DFT results

Crystal & Space group & Case & Functional & Volume [Å³ per atom] & experiment \\
\hline
zinc-blende GaN & F-43m & - & r2SCAN & 11.4 & GaN (P63mc): volume 11.52 Å³/atom (diffraction) \\
hexagonal WC & P-6m2 & - & PBE & 10.6 & volume 10.32 Å³/atom (diffraction) \\
tin copper telluride (Sn$_{2}$Cu$_{5}$Te$_{7}$) & C2 & ε_[001] = -1%, uniaxial & PET-OMat-S (machine-learned potential) & 28.7 & - \\
wurtzite InSb & P6$_{3}$mc & (0001)-plane biaxial strain: -1% & PBEsol & 34.0 & unstrained InSb (F-43m): volume 34.12 Å³/atom (diffraction) \\
titanium niobium nitride (Ti$_{2}$NbN$_{3}$) & Immm & ε_[100] = +1.5%, uniaxial & PET-OMat-S (machine-learned potential) & 10.2 & - \\
lead tin titanium oxide (Pb$_{2}$SnTiO$_{6}$) & P4mm & (001)-plane biaxial strain: -4.5% & PET-OMat-S (machine-learned potential) & 14.8 & - \\
aluminum arsenide (AlAs) & P6$_{3}$/mmc & - & PBEsol & 21.9 & AlAs (F-43m): volume 22.67 Å³/atom (diffraction) \\
cuprite Cu$_{2}$O & - & (110)-plane biaxial strain: +2.4% & PBE & 13.4 & unstrained Cu2O (Pn-3m): volume 12.97 Å³/atom (diffraction) \\